Computed values

In3P2As (Cm, No. 8) by DFT (PBEsol) => shortest P–neighbor distance in the first coordination shell 2.543 Å, d_max from P to its first coordination shell 2.572 Å
γ-CuBr (F-43m, No. 216), +2% (111) biaxial strain, out-of-plane dimension fixed by DFT (PBE) => lowest Γ-point phonon frequency excluding acoustic modes (imaginary reported as negative) 102.6 1/cm
quartz (SiO2) (P3_121, No. 152) by BKS (force field) => total-energy difference E − E_P6222 -11.43 meV/atom
MgSiN2 (R3m) by MACE-MPA-0 (machine-learned potential) => elastic tensor component C44 37.80 GPa, Poisson's ratio νH in the Hill approximation 0.309, polycrystalline longitudinal elastic wave velocity vl 8.612 km s⁻¹, aggregate shear-wave velocity VS 4.527 km s⁻¹, θD from elastic constants 676.1 K; vs experimental value: MgSiN2 (Pna21): Poisson's ratio 0.237 (ceramic), longitudinal speed of sound 10.33 km/s (polycrystal), transverse speed of sound 5.99 km/s (polycrystal), Debye temperature 900 K (polycrystal, from elastic constants)
Nb2GeAs (P6_3/mmc, No. 194) by TPSS => N(E) within ~0.2 eV of EF 0.553 states/eV per atom
CuAu-ordered GaAlAs2 (P-4m2), +3% uniaxial strain along [100] by DFT-LDA => lattice constant c 5.530 Å, ρ 4.552 g/cm³, mean nearest-neighbour (NN) spacing 2.434 Å, shortest As–neighbor distance in the first coordination shell 2.434 Å, d_max from As to its first coordination shell 2.457 Å, mean transverse normal strain -0.739 %
KMgAs (P4/nmm, No. 129), (100) biaxial strain, ε = -3% by PET-OMAD-S (machine-learned potential) => elastic strain energy 10.16 meV/atom, mean biaxial stress (tension positive) -2.164 GPa
NbMoTiVSi4 (Pmm2, No. 25), (010) biaxial strain, ε = -1.2% by DFT (PBEsol) => average volume per atom 14.2 A^3/atom
ZrSnSe4, sheet, +1.5% biaxial strain in its plane by r2SCAN meta-GGA => elastic strain energy 4.513 meV/atom, avg. in-plane σ2D (tension > 0) 1.099 N/m
Ge2Bi2SeTe4 (Cm, No. 8) by r2SCAN meta-GGA => harmonic average of the effective mass of holes over crystal directions 0.105 mₑ
Cr2Tl (I4/mmm, No. 139), under uniaxial strain of +1.5% in the [001] direction, other dimensions fixed by DFT (PBE) => lowest Γ-point phonon frequency excluding acoustic modes (imaginary reported as negative) 106.1 1/cm
AuGa3 (Amm2, No. 38), (001) biaxial strain, ε = +3% by r2SCAN meta-GGA => N(E) within ~0.2 eV of EF 0.349 states/eV per atom
CoNiSi4 (P4/mmm, No. 123) by GFN1-xTB (tight binding) => average volume per atom 14.2 A^3/atom
SnSi2O6 (C2, No. 5), 6 GPa by DFT (PBE) => harmonic average of the effective mass of holes over crystal directions 2.774 mₑ
ordered Sn0.125Si0.375Ge0.5 (P1, No. 1), Cm chemical order, 42% hetero-pairs by HSE06 hybrid DFT => calculated band gap Eg 0.59 eV
Na2F (P-3m1, No. 164) by DFT (PBE) (remark: without LO-TO splitting) => highest Γ-point phonon frequency 227 1/cm